Computed values

* CsCdCl3 (space group P63/mmc), on the lattice of FrCdCl3: HSE06 hybrid DFT computed band gap 5.10 eV [experiment: CsCdCl3 (hexagonal perovskite, P63/mmc): optical gap = 5.13 eV (nanostructure, diffuse reflectance UV-vis)]
* BeLiAgGeS4 (space group I-4): evGW0@PBEsol computed band gap 2.87 eV
* CuAuSrSi2 (space group F222): HSE12s computed band gap 0.00 eV
* In4O5Te (space group C2/m): HSE06 hybrid DFT computed band gap 0.00 eV
* BaNb2O6 (space group C2/m), -1.6% uniaxial strain along [001]: optB88-vdW computed band gap 3.24 eV [experiment: unstrained BaNb2O6 (C2221): band gap = 3.77 eV (powder, diffuse reflectance)]
* NbHf2C3 (space group P-3m1), +0.8% axial strain in the [0001] direction: MS-B86bl computed band gap 0.00 eV
* rock-salt PbSe (space group Fm-3m), +0.5% biaxial strain in the (110) plane: HSE06 hybrid DFT computed band gap 0.69 eV [experiment: unstrained PbSe (cubic, Fm-3m): band gap = 0.28 eV]
* alpha-tantalum hemicarbide, +1.6% (11-20) biaxial strain, out-of-plane dimension fixed: SCAN+rVV10 computed band gap 0.00 eV [experiment: unstrained Ta2C (P-3m1): band gap = 0 eV (a metal, no gap)]
* potassium niobate (KNbO3) (space group Amm2), under biaxial strain of +0.8% in the (010) plane: r2SCAN meta-GGA computed band gap 2.49 eV
* ordered Mg0.25Hg0.25Zn0.5S (space group P3m1): TASK computed band gap 2.32 eV
* NbLa2KO6 (space group C2/m): evGW0@r²SCAN computed band gap 5.88 eV
* InTaSe4 (space group P2/c), +1% uniaxial strain along [100]: HSE06 hybrid DFT (remark: doubtful) computed band gap 0.31 eV
* CdAu2I4 (space group I-42m), same cell size and shape as Ag2CdI4: HSE06 hybrid DFT computed band gap 1.89 eV
* CsLiAg2Te2 (space group P-3m1): DFT (PBEsol) computed band gap 0.70 eV
* CoAuBi3 (space group P21/m), +2% biaxial strain in the (001) plane, other dimensions held: DFT (PBEsol) computed band gap 0.00 eV
* lead hexafluorozirconate (PbZrF6) (space group Fm-3m): DFT (PBEsol) computed band gap 5.39 eV
* Ru3W (space group P4/mmm): r²SCAN+SOC computed band gap 0.00 eV
* InZnCu (space group F-43m), same cell size and shape as PtZnIn: HSE06 hybrid DFT computed band gap 0.00 eV
* Pb4CaSe5 (space group I4/m): r2SCAN meta-GGA computed band gap 1.32 eV
* Al2CuNiRu (space group I4mm): HSE06 hybrid DFT computed band gap 0.00 eV
* BaMn2Bi2 (space group I4/mmm), at 2 GPa: HSE06 hybrid DFT computed band gap 0.56 eV
* CdCa3O4 (space group Pm-3m): HSE06 hybrid DFT computed band gap 2.62 eV
* AlCuIrNb (space group F-43m): r²SCAN-L (remark: doubtful: the gap is so narrow that the bands may be crossed or inverted) computed band gap 0.08 eV
* Al2VTa (space group P4/mmm): HSE06 hybrid DFT computed band gap 0.00 eV
* BaZnBO3F (space group P-6), +1% biaxial strain in the (11-20) plane: HSE06 hybrid DFT computed band gap 5.41 eV [experiment: unstrained BaZnBO3F (P-6): optical gap = 5.56 eV (UV cut-off)]
* SrGeSO6 (space group P312): DFT (PBEsol) computed band gap 3.80 eV
* BiYNa2O4 (space group P2/m): r²SCANh computed band gap 3.18 eV
* ordered Cd0.2Hg0.2Zn0.6S (space group Imm2): DFT (PBEsol) computed band gap 1.04 eV
* AgRbC2 (space group P4/mmm): DFT-LDA computed band gap 2.26 eV
* Ga2Na2OSe3 (space group C2): HISS computed band gap 3.28 eV
* Lu2ZrInO (space group P4/mmm): HSE06 hybrid DFT computed band gap 0.00 eV
* ordered In0.25Ga0.75N (space group R3m), under +2.25% shear between [1-100] and [11-20]: GW (G0W0@r²SCAN) computed band gap 1.58 eV [experiment: In0.25Ga0.75N (alloy, P63mc): band gap = 2.55 eV (film, 105 nm, 295 K, optical transmission)]